DFT results

* cubic La-Bi compound LaBi₃ (Pm-3m): r²SCAN cell volume per atom 31.5 Å3/atom
* Heusler LiPd₂Ge (Fm-3m), -2% [001] uniaxial strain: GGA-PBE cell volume per atom 14.1 Å3/atom
* B1 YS, +2% [110] uniaxial strain: GGA-PBEsol cell volume per atom 20.4 Å3/atom; vs expt.: unstrained YS (Fm-3m): volume 20.65 Å³/atom (diffraction)
* 3C-SiC: PET-OMAD-S (machine-learned potential) cell volume per atom 10.3 Å3/atom; vs expt.: volume 10.35 Å³/atom (diffraction)
* Li3Sb (Fm-3m): SevenNet-l3i5+D3(BJ) (machine-learned potential) cell volume per atom 16.2 Å3/atom; vs expt.: volume 17.64 Å³/atom (diffraction)
* ZnO (F-43m), at 3 GPa: CHGNet 0.3.0 (machine-learned potential) cell volume per atom 12.1 Å3/atom; vs expt.: ZnO (P63mc) at ambient pressure: volume 11.90 Å³/atom (293 K, diffraction)
* Cu3Au-type Pt₃Zn: GGA-PBEsol cell volume per atom 14.5 Å3/atom; vs expt.: volume 14.75 Å³/atom (diffraction)
* AgPd3 (Pm-3m): PET-OMAD-S (machine-learned potential) cell volume per atom 15.0 Å3/atom
* SnIn2 (Fm-3m): GGA-PBE cell volume per atom 31.2 Å3/atom
* tetragonal potassium magnesium fluoride (K₂MgF₄) (I4/mmm): optB88-vdW cell volume per atom 14.9 Å3/atom
* β-BeO: GGA-PBE cell volume per atom 7.2 Å3/atom; vs expt.: volume 6.97 Å³/atom (diffraction)
* tetragonal HfSiSe (P4/nmm): LDA cell volume per atom 17.2 Å3/atom; vs expt.: volume 18.27 Å³/atom (diffraction)
* β-brass (CuZn) (Pm-3m): MACE-MPA-0 (machine-learned potential) cell volume per atom 13.0 Å3/atom; vs expt.: volume 12.77 Å³/atom (diffraction)
* CsCl-type AuY: AM05 cell volume per atom 22.4 Å3/atom; vs expt.: volume 22.54 Å³/atom (diffraction)
* γ-TiCu, -1.2% (110) biaxial strain: GGA-PBE cell volume per atom 14.3 Å3/atom; vs expt.: unstrained TiCu (P4/nmm): volume 14.22 Å³/atom (diffraction)
* cubic BP, +0.75% (110) biaxial strain: r²SCAN cell volume per atom 11.8 Å3/atom; vs expt.: unstrained BP (F-43m): volume 11.77 Å³/atom (diffraction)
* tetragonal Nb-Ru-Rh-Cu compound NbRuRhCu (P4mm): PET-OMat-S (machine-learned potential) cell volume per atom 14.6 Å3/atom
* tetragonal palladium platinum germanide (PdPtGe) (I-4m2): PET-OMat-S (machine-learned potential) cell volume per atom 17.0 Å3/atom
* rhombohedral Al₂NP (R-3m): GGA-PBE cell volume per atom 12.1 Å3/atom
* B2 W₀.₅Mo₀.₅ (Pm-3m): r²SCAN cell volume per atom 15.8 Å3/atom
* CsKI2 (P4/mmm): GGA-PBE cell volume per atom 54.4 Å3/atom
* half-Heusler TiCoSb, at p = 8 GPa: GGA-PBEsol cell volume per atom 15.7 Å3/atom
* cubic BN, -3% [110] uniaxial strain: GFN1-xTB (tight binding) cell volume per atom 5.8 Å3/atom; vs expt.: unstrained BN (F-43m): volume 5.91 Å³/atom (diffraction)
* KCaF3 (Pm-3m): GGA-PBE cell volume per atom 18.0 Å3/atom